First-principles data

| Formula | Symmetry | System | Method | Remark | Result | experiment |
|---|---|---|---|---|---|---|
| Ga3SiAs3 | R3, rhombohedral | temperature: 300, bands: hse06, carriers: electrons, doping: 18 | AMSET (r²SCAN's bands fitted to HSE06's, without spin-orbit coupling) | - | Seebeck coefficient with 10¹⁸ electrons per cm³ at 300 K by AMSET -430 μV/K; peak power factor with electrons at 300 K by AMSET 106.9 μW/(cm K²); peak power factor with electrons at 300 K by AMSET along the best axis 115.9 μW/(cm K²); ratio of the best axis's peak power factor with electrons at 300 K by AMSET to the worst axis's at that doping 1.3; peak figure of merit with electrons at 300 K for an assumed lattice 1.44 | - |
| MoAlGe2 | P42/mnm, tetragonal | - | r2SCAN meta-GGA | - | bulk modulus 117 GPa | - |
| Al2BiP | I-42d, tetragonal | - | HSE06 with spin-orbit coupling where it matters, at 300 K | - | density-of-states mass of the holes in HSE06 0.51 mₑ | - |
| RbAuH3 | I4/mmm, tetragonal | - | r²SCAN+rVV10 | - | density 6.13 g/cm³; energy above competing phases -2 meV/atom; cohesive energy 2.57 eV/atom | - |
| TlCd4O4 | I4/m, tetragonal | - | GGA-PBEsol | - | shear modulus 31 GPa; Young's modulus 82 GPa | - |
| SrZnOS | R3m, rhombohedral | - | rev-vdW-DF2 | - | energy above competing phases 24 meV/atom | - |
| Al2Se3 | R-3c, rhombohedral | - | r2SCAN meta-GGA | - | density 4.72 g/cm³; cohesive energy 3.88 eV/atom | Al2Se3 (defect wurtzite, P63mc): density = 3.91 g/cm³; Al2Se3 (phase not stated): cohesive energy = 3.93 eV per atom (heats of formation) |
| NaGaBiSb3 | Pnma, orthorhombic | - | HSE06 hybrid DFT | - | computed least direct gap 0.66 eV | - |
| (01-18) ordered Hf0.75Ti0.25N surface | R-3m, rhombohedral | - | r2SCAN meta-GGA | - | work function 2.23 eV | - |
| Mg17CoO18 | P-3m1, trigonal | temperature: 300 | r²SCAN+U | without scattering by spins | mean lattice thermal conductivity with one isotope of each element at 300 K by the Boltzmann equation in r2SCAN+U 31.56 W/(m K) | - |
| GaPON2 | C2/m, monoclinic | - | HSE06 hybrid DFT | - | computed least direct gap 3.59 eV; computed band gap with spin-orbit coupling 3.41 eV; density 5.14 g/cm³; energy above competing phases 172 meV/atom | - |
| MgTi2O4 | P41, tetragonal | gap: own, wavelength: 589, thickness: 30 | r²SCAN+U | - | computed height of the onset of absorption above the band gap 0.20 eV; computed Kane energy of the transition across the least direct gap 0.00 eV; refractive index at 589 nm 1.96; birefringence at 589 nm 0.155 | - |
| Sc6O5N | Pmmm, orthorhombic | - | r2SCAN meta-GGA | - | shear modulus 125 GPa; Young's modulus 309 GPa | - |
| InWO4 | C2/m, monoclinic | - | r²SCAN+U | - | volume 12.0 Å³ per atom | - |
| LiAlB4 | P6/mmm, hexagonal | spin-orbit: if heavy | isotropic Eliashberg theory in r²SCAN | - | superconducting temperature by isotropic Eliashberg theory 12.9 K | - |
| zinc blende GaP | - | - | HSE06 hybrid DFT | - | computed least direct gap 2.79 eV | smallest direct gap = 2.77 eV (E0 transition) |
| Ga2GeO5 | Pnnm, orthorhombic | - | r2SCAN meta-GGA | - | formation energy -1.97 eV per atom | - |
| Zn6Mn5Ge3N14 | P3, trigonal | - | r2SCAN meta-GGA | - | bulk modulus 170 GPa | - |
| (100) half-Heusler TiRhBi surface | - | - | r2SCAN meta-GGA | - | surface energy 1.41 J/m² | - |
| InTe | P63/mmc, hexagonal | - | r²SCAN+rVV10 | - | formation energy -0.38 eV per atom | InTe (I4/mcm): formation enthalpy = -71.2 kJ/mol (298.15 K, direct synthesis in a calorimetric bomb) |
| Ba3Ru2O10 | P3 | temperature: 300 | r2SCAN meta-GGA | without scattering by spins | lattice thermal conductivity in its best direction at 300 K by the Boltzmann equation in r2SCAN 0.48 W/(m K); mean lattice thermal conductivity with one isotope of each element at 300 K by the Boltzmann equation in r2SCAN 0.45 W/(m K); lattice thermal conductivity along a at 300 K by the Boltzmann equation in r2SCAN 0.43 W/(m K); lattice thermal conductivity along b at 300 K by the Boltzmann equation in r2SCAN 0.43 W/(m K); lattice thermal conductivity along c at 300 K by the Boltzmann equation in r2SCAN 0.48 W/(m K) | - |
| HfW2N4 | Pmc21 | (100) surface | r2SCAN meta-GGA | - | surface energy 2.36 J/m² | - |
| WO2 | P21/m, monoclinic | - | r2SCAN meta-GGA | - | density 9.69 g/cm³; energy above competing phases 251 meV/atom; cohesive energy 6.39 eV/atom; states at Fermi level 0.20 per eV per atom | WO2 (P21/c): cohesive energy = 6.71 eV per atom (heats of formation); WO2 (monoclinic, P21/c): density = 10.8 g/cm³ (298 K) |
| La2NiIrB2 | P21 | - | r2SCAN meta-GGA | - | phonon-limited resistivity at 300 K 147.5 μΩ cm | - |
| Si16C17 | P31m, trigonal | - | r2SCAN meta-GGA | - | volume 10.2 Å³ per atom | - |
| Ta5W4B2 | Cmmm, orthorhombic | compare: mixture | BEEF-vdW | - | formation energy in BEEF-vdW -0.351 eV per atom; spread of the formation energy over BEEF-vdW's ensemble 0.041 eV per atom; spread of the energy above the mixture of its competing phases 7 meV per atom; share of the ensemble in which it lies below the mixture of its competing phases 0.00 % | - |
| CaAg2Sc2V2SiO12 | I41/acd | - | r2SCAN meta-GGA | - | shear modulus 46 GPa; Young's modulus 122 GPa | - |
| Lu4HfMo3O14 | R-3, rhombohedral | - | harmonic phonons (r²SCAN+U, with PBEsol+U's Born charges) | - | lowest optical phonon at Γ (negative if imaginary) by r2SCAN+U 10 cm⁻¹; highest phonon at Γ without the LO shift by r2SCAN+U 792 cm⁻¹; lowest phonon among the waves that double the cell (negative if imaginary) by r2SCAN+U 24 cm⁻¹; most imaginary phonon (negative, or 0 if there is none) by r2SCAN+U 0 cm⁻¹; top of the phonon spectrum by r2SCAN+U 799 cm⁻¹; mean phonon frequency by r2SCAN+U 329 cm⁻¹ | - |
| (111) Mg5Ga3 surface | I4/mcm, tetragonal | - | r2SCAN meta-GGA | - | surface energy 0.71 J/m² | - |
| Nd2Ti2O7 | P21, monoclinic | - | r2SCAN meta-GGA | - | density 6.04 g/cm³; energy above competing phases -30 meV/atom | Nd2Ti2O7 (P21/m): density = 5850 kg/m³ |
| CsKIn2Sb8 | C2 | (001) surface | r²SCAN+rVV10 | may be polar | surface energy 0.44 J/m² | - |
| Mg2AsI6Br | C2/m | (131) surface | r2SCAN meta-GGA | - | surface energy 0.11 J/m² | - |